{"formula": "ZnPt₂Si", "sg": "P2₁/m, no. 11", "xc": "GGA-PBEsol", "ρ [g/cm^3]": 13.05, "mean nearest-neighbour distance [Å]": 2.458, "lattice constant a [Å]": 5.478, "b [Å]": 3.495, "length of lattice vector c [Å]": 6.431, "cell angle beta (conventional cell) [deg]": 90.40}
{"formula": "RbCrSe2", "sg": "R-3m", "xc": "GGA-PBEsol", "E_f [eV per atom]": -0.76}
{"formula": "Al₄RuNiCo₂", "sg": "Pmm2, no. 25", "xc": "MACE-MPA-0 (machine-learned potential)", "cell volume per atom [Å3/atom]": 12.3}
{"formula": "chalcopyrite magnesium silicon nitride", "sg": "I4̄2d, no. 122", "case": "+2.4% biaxial strain in the (001) plane", "xc": "GGA-PBEsol", "lowest ω_opt(Γ) (< 0 if imaginary) [cm^-1]": 264.2, "one-third of the trace of the high-frequency dielectric tensor": 4.535, "directionally averaged long-wavelength refractive index": 2.130, "Δn (ne − no)": 0.082}
{"formula": "Fe₈Ru", "sg": "I4/mmm, no. 139", "xc": "TM", "mean density of states in a window of roughly ±0.2 eV centred on EF [states/eV per atom]": 1.158, "spin polarization near the Fermi level [%]": 8.80, "largest single-site spin moment (m_max) [μB]": 1.348}
{"formula": "Ga₂HgSSe₃", "sg": "P1, no. 1", "xc": "HSE", "calculated band gap Eg [eV]": 2.03}
{"formula": "C6H4Br2S", "sg": "P21/c", "case": "at 1 GPa", "xc": "HSE06+D3", "lattice constant a [Å]": 9.522, "b [Å]": 7.092, "length of lattice vector c [Å]": 11.23, "ρ [g/cm^3]": 2.502, "mean nearest-neighbour distance [Å]": 1.292, "minimum first-shell distance around C [Å]": 1.078, "experiment": "C6H4Br2S (P21/c): a = 9.684, b = 7.238, c = 11.484 Å (single crystal, 173 K, single-crystal X-ray diffraction, on the paper's own axes)"}
{"formula": "CaOsN3", "sg": "Cmcm", "xc": "HSE", "remark": "doubtful: it includes the strain energy of another functional's geometry", "E_f [eV per atom]": 0.05}